LDA gives CaHfCu$_{2}$ [P4/mmm] an electronic DOS in a window of about ±0.2 eV centered on the Fermi energy of 0.801 states/eV per atom and an avg. Fermi velocity v$_{F}$ of 3.170 10⁵ m/s.
r2SCAN predicts that iridium monoboride [P4/nmm] has an electronic DOS in a window of about ±0.2 eV centered on the Fermi energy of 0.297 states/eV per atom, an avg. Fermi velocity v$_{F}$ of 5.659 10⁵ m/s, a direction-averaged Drude plasma frequency of 5.212 eV, a Drude ħω_p (ab-plane component) of 5.908 eV, an intraband plasma energy for polarisation parallel to the c axis of 3.419 eV and a product of resistivity and electron mean free path, averaged over directions of 11.65 10⁻¹⁶ Ω m².
vdW-DF3-opt1 predicts that SrPdGa [P-6m2] has an electronic DOS in a window of about ±0.2 eV centered on the Fermi energy of 0.651 states/eV per atom.
LDA (VWN) predicts that CaHfNbIr$_{2}$ [I-4m2] (in the CaTiNbIr$_{2}$ lattice) has an electronic DOS in a window of about ±0.2 eV centered on the Fermi energy of 0.536 states/eV per atom.
LDA predicts that Sc3IrRh2Ga3 [P-62m] (remark: doubtful) has an electronic DOS in a window of about ±0.2 eV centered on the Fermi energy of 0.652 states/eV per atom.
TPSS gives ThN [Fm-3m] (on the lattice of ScN) an electronic DOS in a window of about ±0.2 eV centered on the Fermi energy of 0.372 states/eV per atom and an avg. Fermi velocity v$_{F}$ of 9.798 10⁵ m/s.
PBEsol gives SrAg$_{2}$GaAl [Imm2] an electronic DOS in a window of about ±0.2 eV centered on the Fermi energy of 0.500 states/eV per atom, a Voigt–Reuss–Hill shear modulus of 17.95 GPa, an E$_{VRH}$ of 49.28 GPa, a direction-averaged Drude plasma frequency of 5.299 eV, a product of resistivity and electron mean free path, averaged over directions of 13.64 10⁻¹⁶ Ω m² and a Poisson's ratio ν$_{H}$ in the Hill approximation of 0.373.
r2SCAN+SOC predicts that Ca$_{3}$La$_{2}$ [R-3m] has an electronic DOS in a window of about ±0.2 eV centered on the Fermi energy of 1.217 states/eV per atom.
PBEsol predicts that ZrAuCuIn [F-43m] (in the ZrIrCuIn lattice) has an electronic DOS in a window of about ±0.2 eV centered on the Fermi energy of 0.343 states/eV per atom, an avg. Fermi velocity v$_{F}$ of 6.637 10⁵ m/s, a direction-averaged Drude plasma frequency of 5.144 eV and a product of resistivity and electron mean free path, averaged over directions of 13.46 10⁻¹⁶ Ω m².
PBEsol gives Zn$_{3}$SiAl [P6$_{3}$mc] (in the Zn$_{3}$GaAl lattice) (remark: doubtful: the k-mesh, or the interpolation on it, may be too coarse) an electronic DOS in a window of about ±0.2 eV centered on the Fermi energy of 0.285 states/eV per atom.
r2SCAN gives CaRhGa [P4/nmm] an electronic DOS in a window of about ±0.2 eV centered on the Fermi energy of 0.263 states/eV per atom, a Voigt–Reuss–Hill shear modulus of 35.72 GPa, an E$_{VRH}$ of 88.74 GPa, an elastic stiffness constant C$_{11}$ of 120.0 GPa, an elastic stiffness constant C$_{12}$ of 44.36 GPa and an elastic stiffness constant C$_{13}$ of 32.33 GPa.
r2SCAN predicts that Ag3BiTe4 [I-42m] has an electronic DOS in a window of about ±0.2 eV centered on the Fermi energy of 0.551 states/eV per atom.
WC gives orthorhombic Cu2GeSe3 [Imm2] an electronic DOS in a window of about ±0.2 eV centered on the Fermi energy of 0.180 states/eV per atom.
r2SCAN-L gives rock-salt cadmium oxide (uniaxial strain ε = -2.4% along [001]) an electronic DOS in a window of about ±0.2 eV centered on the Fermi energy of 0.142 states/eV per atom, a strain energy E$_{s}$ of 3.723 meV/atom and a uniaxial stress (+ tensile, − compressive) of -3.791 GPa.
vdW-DF-cx predicts that Ag5Sn [R32] (+2.4% biaxial strain in the (10-10) plane) has an electronic DOS in a window of about ±0.2 eV centered on the Fermi energy of 0.262 states/eV per atom, a strain energy E$_{s}$ of 8.444 meV/atom and an average of the two in-plane principal stresses (tension taken as positive) of 3.133 GPa.
PBEsol+SOC predicts that GdGaAl3 [I4mm] has an electronic DOS in a window of about ±0.2 eV centered on the Fermi energy of 0.614 states/eV per atom, a largest single-site spin moment (m$_{max}$) of 6.692 Bohr magnetons and a maximum absolute local orbital moment of 0.135 Bohr magnetons.
HSE06 gives TiRhCuGa [F-43m] (-1.2% biaxial strain in the (111) plane) an electronic DOS in a window of about ±0.2 eV centered on the Fermi energy of 0.603 states/eV per atom, an avg. Fermi velocity v$_{F}$ of 3.826 10⁵ m/s, a strain energy E$_{s}$ of 3.478 meV/atom and an average of the two in-plane principal stresses (tension taken as positive) of -3.670 GPa.
LDA predicts that TaAu$_{5}$ [C2/m] (under an applied pressure of 9 GPa) has an electronic DOS in a window of about ±0.2 eV centered on the Fermi energy of 0.430 states/eV per atom.
PBEsol gives Ca$_{4}$GaP [P4/mmm] an electronic DOS in a window of about ±0.2 eV centered on the Fermi energy of 0.529 states/eV per atom, a Voigt–Reuss–Hill shear modulus of 19.58 GPa, an E$_{VRH}$ of 49.88 GPa, an elastic stiffness constant C$_{11}$ of 58.35 GPa, an elastic stiffness constant C$_{12}$ of 38.00 GPa and an elastic stiffness constant C$_{13}$ of 14.49 GPa.
r2SCAN predicts that diplatinum silicide [P-62m] has an electronic DOS in a window of about ±0.2 eV centered on the Fermi energy of 0.184 states/eV per atom.
mBEEF predicts that NiCu3In2 [P-3m1] has an electronic DOS in a window of about ±0.2 eV centered on the Fermi energy of 0.300 states/eV per atom.
r2SCAN+SOC gives Ta2ZrV2N5 [P3m1] an electronic DOS in a window of about ±0.2 eV centered on the Fermi energy of 0.239 states/eV per atom.
HSE12s+SOC predicts that HfGe [Fm-3m] has an electronic DOS in a window of about ±0.2 eV centered on the Fermi energy of 0.201 states/eV per atom and an avg. Fermi velocity v$_{F}$ of 5.159 10⁵ m/s.
r2SCAN gives Sc2HfN3 [I4/mmm] an electronic DOS in a window of about ±0.2 eV centered on the Fermi energy of 0.172 states/eV per atom.
LDA predicts that AgZr$_{2}$Al [P4/mmm] (in the MgZr$_{2}$Al lattice) has an electronic DOS in a window of about ±0.2 eV centered on the Fermi energy of 0.857 states/eV per atom and an avg. Fermi velocity v$_{F}$ of 3.961 10⁵ m/s.
PBEsol gives RhPt$_{3}$Zn$_{4}$ [P4/mmm] an electronic DOS in a window of about ±0.2 eV centered on the Fermi energy of 0.214 states/eV per atom, a Voigt–Reuss–Hill shear modulus of 57.72 GPa, an E$_{VRH}$ of 158.3 GPa, an elastic stiffness constant C$_{11}$ of 321.3 GPa, an elastic stiffness constant C$_{12}$ of 107.8 GPa and an elastic stiffness constant C$_{13}$ of 186.2 GPa.
PBEsol predicts that SrMnGe [P4/nmm] (remark: doubtful: the run may have ended in a false, metastable or unconverged electronic or spin state) has an electronic DOS in a window of about ±0.2 eV centered on the Fermi energy of 0.676 states/eV per atom, a spin polarization ratio near the Fermi energy of -30.68 % and a largest single-site spin moment (m$_{max}$) of 2.282 Bohr magnetons. As measured, it has an ordered moment of 3.29 μB (for Mn, at a low temperature, by neutron diffraction).
LDA gives TaNi$_{2}$ [Immm] an electronic DOS in a window of about ±0.2 eV centered on the Fermi energy of 0.442 states/eV per atom and an avg. Fermi velocity v$_{F}$ of 4.164 10⁵ m/s.
AM05 predicts that Ta2CrIr [P4/mmm] (-2.4% biaxial strain in the (001) plane) has an electronic DOS in a window of about ±0.2 eV centered on the Fermi energy of 0.654 states/eV per atom and an avg. Fermi velocity v$_{F}$ of 3.617 10⁵ m/s.
PBEsol gives RuPtAgAl [F-43m] an electronic DOS in a window of about ±0.2 eV centered on the Fermi energy of 0.948 states/eV per atom, an avg. Fermi velocity v$_{F}$ of 3.284 10⁵ m/s, a Voigt–Reuss–Hill shear modulus of 55.72 GPa, an E$_{VRH}$ of 153.4 GPa, an elastic stiffness constant C$_{11}$ of 240.2 GPa and an elastic stiffness constant C$_{12}$ of 189.6 GPa.
HSE06 predicts that Mg$_{2}$Cu$_{3}$S$_{4}$Te [R3m] (+3% uniaxial deformation along [0001], cell otherwise fixed) has an electronic DOS in a window of about ±0.2 eV centered on the Fermi energy of 0.502 states/eV per atom, a strain energy E$_{s}$ of 5.385 meV/atom and a uniaxial stress (+ tensile, − compressive) of 2.714 GPa.
mBEEF gives Nb$_{3}$B$_{4}$ [Immm] (under biaxial strain of -2.4% in the (100) plane) an electronic DOS in a window of about ±0.2 eV centered on the Fermi energy of 0.267 states/eV per atom, a strain energy E$_{s}$ of 25.50 meV/atom and an average of the two in-plane principal stresses (tension taken as positive) of -16.93 GPa.